Calculated properties

* yttrium tantalate (Cmc2$_1$, no. 36): DFT-PBEsol Voigt–Reuss–Hill shear modulus 71.38 GPa, Hill-averaged Young's modulus 175.6 GPa, Poisson's ratio (Voigt–Reuss–Hill average) 0.230, longitudinal sound speed in the polycrystalline material 5.358 km s⁻¹, polycrystalline transverse sound velocity 3.173 km s⁻¹; vs measured: YTaO4 (P2/c): Young's modulus 182 GPa (film, nanoindentation)
* Cs$_2$SrMnBr$_6$ (Fm$\bar{3}$m, no. 225): PBEsol+SOC largest atomic spin magnetic moment 4.414 μB, maximum absolute site-resolved orbital moment m$_{orb}$ 0.011 μB
* CdZn$_4$Te$_4$S (I$\bar{4}$, no. 82): Stillinger-Weber (force field) min. optical phonon freq. at Γ (imag. as negative) 83.84 1/cm
* MgHfPd$_2$ (Fm$\bar{3}$m, no. 225), +1% biaxial strain in the (111) plane: DFT (r2SCAN) electronic DOS in a window of about ±0.2 eV centered on the Fermi energy 0.540 states/eV per atom, average Fermi velocity 6.468 10⁵ m/s, strain energy per atom 2.220 meV/atom, ⟨σ$_∥$⟩ (tension positive) 2.100 GPa